[GGA-PBEsol] Zr5In3 in #65: cell volume per atom = 21.5 Å³ per atom
[GGA-PBEsol] PtS in P42/mmc: cell volume per atom = 18.3 Å³ per atom [expt.: volume = 18.36 Å³/atom (diffraction)]
[rVV10] stibnite Sb2S3 in Pnma: cell volume per atom = 25.5 Å³ per atom [expt.: volume = 24.30 Å³/atom (diffraction)]
[r²SCAN] Zr3ON in #155: cell volume per atom = 14.4 Å³ per atom
[HISS] NbVB8 in C2/m: cell volume per atom = 8.3 Å³ per atom
[LDA] Mg2MnI6 in #12: cell volume per atom = 32.3 Å³ per atom
[BLYP] ScAgGa in #187: cell volume per atom = 19.7 Å³ per atom
[BEEF-vdW] HfTiPtS6 in #156: cell volume per atom = 22.3 Å³ per atom
[GGA-PBEsol] ordered SrLaAgSe0.5S2.5 in #8: cell volume per atom = 24.6 Å³ per atom
[TM] perovskite SrFeO3, uniaxial strain ∥ [001]: +1.5%: cell volume per atom = 11.2 Å³ per atom
[PET-OMat-S+D3(BJ) (machine-learned potential)] chalcopyrite CdSnAs2: cell volume per atom = 28.4 Å³ per atom
[PET-OMAD-S (machine-learned potential)] TiSiC2 in #160, pressurized to 3 GPa: cell volume per atom = 11.5 Å³ per atom
[HSE] Rb2Ca2PAs in P4mm: cell volume per atom = 34.2 Å³ per atom
[GGA-PBEsol] Ta2Si in #140, uniaxial strain ∥ [100]: -1.2%: cell volume per atom = 15.8 Å³ per atom
[HSE] YAgAu2 in #123: cell volume per atom = 20.6 Å³ per atom
[LDA] Ga2Se3 in I41md, -1.2% biaxial strain in the (001) plane: cell volume per atom = 26.5 Å³ per atom [expt.: unstrained Ga2Se3 (Cc): volume = 24.56 Å³/atom (diffraction)]
[MACE-MPA-0 (machine-learned potential)] CaTaVO6 in #8: cell volume per atom = 13.5 Å³ per atom
[vdW-DF3-opt1] MgLaZnIn2 in #107: cell volume per atom = 23.7 Å³ per atom
[LDA] PNO in #9, (001)-plane biaxial strain: +2%: cell volume per atom = 12.1 Å³ per atom
[LDA] gamma''-NbNi3 in #139, uniaxial strain ∥ [110]: +1%: cell volume per atom = 11.7 Å³ per atom [expt.: unstrained NbNi3 (I4/mmm): volume = 12.14 Å³/atom (diffraction)]
[r²SCAN] ZrNbCB in #123: cell volume per atom = 12.7 Å³ per atom
[MS2] Sc2RuIn in #123, pressurized to 6 GPa: cell volume per atom = 18.2 Å³ per atom [expt.: Sc2RuIn (P4/mmm) at ambient pressure: volume = 19.23 Å³/atom (293 K, diffraction)]
[vdW-DF2] Sc3GaAl2N6 in #164: cell volume per atom = 10.7 Å³ per atom
[GGA-PBEsol] Na3LuF6 in #146: cell volume per atom = 14.4 Å³ per atom
[PET-OMat-S (machine-learned potential)] MgMoN2 in P63/mmc, +2% uniaxial strain along [0001]: cell volume per atom = 10.0 Å³ per atom [expt.: unstrained MgMoN2 (P63/mmc): volume = 9.68 Å³/atom (298 K, diffraction)]
[TM] Nb5Ag in #123: cell volume per atom = 17.8 Å³ per atom
[GGA-PBEsol] AuAg3 in P63/mmc: cell volume per atom = 16.8 Å³ per atom
[PBEsol+D3(BJ)] LiI in P63mc: cell volume per atom = 30.2 Å³ per atom [expt.: LiI (Fm-3m): volume = 27.00 Å³/atom (diffraction)]
[r²SCAN] GaBP2 in #160, (0001)-plane biaxial strain: +2%: cell volume per atom = 16.4 Å³ per atom
[PET-OMAD-S+D3(BJ) (machine-learned potential)] Zr3SSe5 in #156: cell volume per atom = 22.2 Å³ per atom
[GGA-PBEsol] BaCuGaGe2 in I-4m2: cell volume per atom = 20.5 Å³ per atom
[r²SCAN] HfZr2 in #189: cell volume per atom = 23.1 Å³ per atom